Computed values

With r2SCAN meta-GGA, we obtain for niobium carbide [P$\bar{6}$m2, no. 187] (remark: without LO-TO splitting) a highest zone-center phonon frequency of 500 cm⁻¹. Experimentally, NbC (Fm-3m) has a zone-centre TO phonon of 17 THz, or 567 cm⁻¹ (zone-centre optical mode, TO and LO not distinguished).
With HISS, we obtain for iron monosilicide [P6/mmm, no. 191] (in the FeGe lattice) (remark: doubtful; without LO-TO splitting) a highest zone-center phonon frequency of 349 cm⁻¹. In experiments on unstrained FeSi (cubic B20, P213), the highest zone-centre phonon is 454 cm⁻¹ (single crystal, 4 K, far-infrared reflectivity).
Calculations on NbIrAgAl intermetallic [F$\bar{4}$3m, no. 216] with DFT (PBEsol) (remark: without LO-TO splitting) yield a highest zone-center phonon frequency of 256 cm⁻¹.
With r2SCAN meta-GGA, we obtain for K$_{2}$CaCdBiSb [I2$_{1}$2$_{1}$2$_{1}$, no. 24] (remark: without LO-TO splitting) a highest zone-center phonon frequency of 203 cm⁻¹.
With r2SCAN+D3(BJ), we obtain for magnesium metasilicate post-perovskite (remark: without LO-TO splitting) a highest zone-center phonon frequency of 841 cm⁻¹. When MgSiO3 (R-3) is measured, the highest zone-centre phonon is 802 cm⁻¹ (powder, 293 K, Raman spectroscopy).
Calculations on WPt$_{5}$ intermetallic [P$\bar{6}$2m, no. 189] with DFT (PBEsol) (remark: without LO-TO splitting) yield a highest zone-center phonon frequency of 189 cm⁻¹.
Calculations on WVS3Te [P3m1, no. 156] with rVV10 (remark: without LO-TO splitting) yield a highest zone-center phonon frequency of 399 cm⁻¹.
With r2SCAN meta-GGA, we obtain for Ru2Si3 [I4/mmm] (remark: without LO-TO splitting) a highest zone-center phonon frequency of 418 cm⁻¹.
Calculations on Y$_{2}$Se$_{2}$Te [P$\bar{3}$m1, no. 164] (in the Y$_{2}$S$_{2}$Te lattice) with DFT (PBEsol) (remark: without LO-TO splitting) yield a highest zone-center phonon frequency of 224 cm⁻¹.
With r2SCAN meta-GGA, we obtain for HgZn$_{3}$Se$_{2}$Te$_{2}$ [P3m1, no. 156] (remark: without LO-TO splitting) a highest zone-center phonon frequency of 216 cm⁻¹.
With PET-MAD-S 1.6 (machine-learned potential), we obtain for ordered CdS0.25Se0.25Te0.5 [P-42m] (remark: without LO-TO splitting) a highest zone-center phonon frequency of 234 cm⁻¹.
Calculations on Sc2RuIn [P4/mmm] (at 1 GPa) with HSE03 (remark: doubtful; without LO-TO splitting) yield a highest zone-center phonon frequency of 314 cm⁻¹.
Calculations on the niobium ruthenium arsenide NbRuAs [F$\bar{4}$3m, no. 216] with DFT (PBEsol) (remark: without LO-TO splitting) yield a highest zone-center phonon frequency of 248 cm⁻¹.
Calculations on Zr3Pt2PdZn3 [P-62m] with PET-OMAD-S (machine-learned potential) (remark: without LO-TO splitting) yield a highest zone-center phonon frequency of 218 cm⁻¹.
Calculations on Ba4Zn3HgAs4 [P1] (on the lattice of Ca4Zn3HgAs4) with MACE-MPA-0 (machine-learned potential) (remark: without LO-TO splitting) yield a highest zone-center phonon frequency of 238 cm⁻¹.
Calculations on HfMnAuRh intermetallic [F$\bar{4}$3m, no. 216] with HSE06 hybrid DFT (remark: without LO-TO splitting) yield a highest zone-center phonon frequency of 187 cm⁻¹.